Simulation summary

## β-Ag<sub>2</sub>Te (space group P2<sub>1</sub>/c), biaxially strained by +1.6% in the (010) plane
PET-OMat-S (machine-learned potential) results
average volume per atom: 23.8 Å³ per atom
experiment: unstrained Ag2Te (P21/c): volume 22.56 Å³/atom (297 K, diffraction)